Calculated properties

Experiment gives ScVO4 (I41/amd) an optical gap of 3.49 eV (77 K, lowest band of the luminescence excitation spectrum) and a density of 3600 kg/m³. Within hybrid DFT (HSE06), scandium orthovanadate (Cmcm, no. 63) is found to have a calculated minimum vertical gap between the valence and conduction bands of 4.71 eV, a volumetric mass density of 3.39 g/cm^3 and a decomposition energy ΔEd (compound minus competing phases) of -25 meV per atom.

Ga4Sb2O9 (Pbam, no. 55) was studied in hybrid DFT (HSE06), where its calculated minimum vertical gap between the valence and conduction bands equals 4.14 eV, its calculated Eg^SOC equals 4.08 eV, its volumetric mass density equals 5.74 g/cm^3 and its decomposition energy ΔEd (compound minus competing phases) equals 0 meV per atom.

Within hybrid DFT (HSE06), CaMn2AsN (Cmcm) is found to have a calculated minimum vertical gap between the valence and conduction bands of 1.58 eV.

Within hybrid DFT (HSE06), magnesium hexafluorostannate (P-31c, no. 163) is found to have a calculated minimum vertical gap between the valence and conduction bands of 7.71 eV.